Calculations on Sc3AsTe2 (R-3m) with r2SCAN+rVV10 yield a bulk modulus B0 of 78 GPa.

With HSEsol, we obtain for LiGaSi (F-43m) a net spin moment of 0.00 Bohr magnetons per atom.

Calculations on Bi4SeS2 (R-3m) with LDA yield a bulk modulus B0 of 50 GPa.

Calculations on the (30-31) surface plane of Ni2Co3Y (P6/mmm) with r2SCAN yield a γ_surf of 2.05 J m-2.

Calculations on Zr2ScN3 (Immm) (spin-orbit: if heavy) with linear response in r2SCAN yield an electron-phonon coupling constant λ of 0.53.

Measurements on Sr2Ge (Pnma) find a volume of 33.67 Å³/atom (diffraction). Calculations on Sr2Ge (Fm-3m) with r2SCAN yield a volume of 37.2 Å³/atom.

With r2SCAN, we obtain for YSbSe3 (P2_1/m) an electronic contribution to the dielectric constant of 8.55.

Calculations on Cu2Ga2Te3S (Fmm2) with r2SCAN with independent particles and HSE06's gap, where absorption reaches 1 per μm (remark: by direct transitions alone, 0.36 eV above the indirect gap) yield an optical absorption edge taken at α = 1 μm⁻¹ of 0.99 eV.

Calculations on CaNb2O4 (Pbcm) with PBE0 yield a heat of formation of -2.81 eV per atom.

With Boltzmann equation in r2SCAN, with Ca's mass set to 76.5, we obtain for RuLaCa2O6 (Pc) (temperature: 300, mass of: Ca, mass: 76.5) an average frequency-normalised phonon broadening at 300 K from Boltzmann transport in r2SCAN with a modified mass for one element of 3.31 %, a wave-like tunneling fraction of the lattice thermal conductivity at 300 K from the Boltzmann transport equation in r2SCAN with the mass of one element altered of 18.54 %, a four-phonon contribution to the total scattering rate of heat-carrying phonons at 300 K with one element's mass modified (BTE, r2SCAN) of 13.6 % and a phonon MFP at 50% κL accumulation at 300 K from the r2SCAN BTE with the atomic mass of one element modified of 34.1 nm.

With a calculation of effective masses (r2SCAN on HSE06's structure, without spin-orbit coupling), we obtain for CdZn3Se4 (P-43m) a separation ΔE between the top valence band and the next lower band at the hole band edge of 0.00 eV.

With the Boltzmann equation for a metal (r2SCAN, scaled by Ziman's formula, with PBEsol's spin-orbit correction), we obtain for MoW2Ti3B4 (Amm2) an electrical resistivity due to phonon scattering at 77 K in the Ziman approximation, using r2SCAN with any correction for spin-orbit interaction of 1.04 μΩ·cm.

Calculations on the (310) surface of BaAg8Al4 (I4/mmm) with r2SCAN yield a γ_surf of 0.89 J m-2.

With r2SCAN, we obtain for Cu9Mg2Ca (P6_3/mmc) a heat of formation of -0.12 eV per atom.

Calculations on spinel Ni2GeO4 with Meep, on r2SCAN+U with the gap of HSE06 yield a wire-grid polarization extinction ratio (PER) at 193 nm of 20.5 dB and a wire-grid pass-axis transmission (193 nm) of 37 %.

With r2SCAN+rVV10, we obtain for WTa2 (I4/mmm) a net spin moment of 0.00 Bohr magnetons per atom.

With HSE06, we obtain for Ga2BaAs2O7 (Pnma) a calculated smallest direct gap of 4.76 eV and a calculated band gap including spin-orbit coupling of 4.65 eV.

Calculations on the (01-15) surface of Ti3N2 (R-3c) with r2SCAN yield a γ_surf of 2.60 J m-2.

With Boltzmann equation in r2SCAN, we obtain for AlCuTeSe (Cc) a wave-like tunneling fraction of the lattice thermal conductivity at 300 K calculated with r2SCAN of 1.26 %, a κL anisotropy (max/min) at 300 K from the r²SCAN phonon BTE of 1.17, a worst-direction phonon thermal conductivity kph at 300 K (Boltzmann transport, r2SCAN) of 6.19 W/mK, a mean relative phonon linewidth at 300 K (r2SCAN) of 1.5 % and an isotropic average of the lattice thermal conductivity tensor at 300 K (Boltzmann transport, r2SCAN meta-GGA) of 6.66 W/mK.

Calculations on the (101) surface plane of NiGdSi3 (Cmmm) with r2SCAN+rVV10 yield a γ_surf of 1.78 J m-2.

When FeV (Pm-3m) is measured, the saturation moment per atom is 0.49 μB (CuZn type, 0 K, ordered state). With r2SCAN, we obtain for B2 FeV a net spin moment of 0.41 Bohr magnetons per atom.

Calculations on InScS3 (Cmc2_1) with strained cells' stresses (r2SCAN+rVV10) yield an input longitudinal modulus for the AMSET calculation of 67 GPa.

Calculations on Zn2Ca3Li2P4 (P-3m1) with r2SCAN+rVV10 yield a density ρ of 3.10 g/cm³, a decomposition energy (negative if stable) of 28 meV per atom and a cohesive energy (E_coh) of 3.51 eV per atom.

With r2SCAN, we obtain for Ca2Sn3O8 (C2/m) a κ_lat along the a axis at 300 K from the phonon Boltzmann equation in r2SCAN of 8.23 W/mK, a BTE-calculated b-direction phonon thermal conductivity κph at 300 K in r2SCAN of 11.40 W/mK, a lattice thermal conductivity along the c axis at 300 K (BTE, r2SCAN) of 12.80 W/mK, a phonon mean free path at which the normalized cumulative κL reaches 0.5 (BTE with r2SCAN, T = 300 K) of 68.7 nm, an isotope-pure κph at T = 300 K, averaged over directions (BTE, r2SCAN) of 10.70 W/mK and a four-phonon (4ph) share of scattering among the phonons responsible for heat transport at 300 K from the Peierls–Boltzmann equation in r2SCAN of 2.9 %.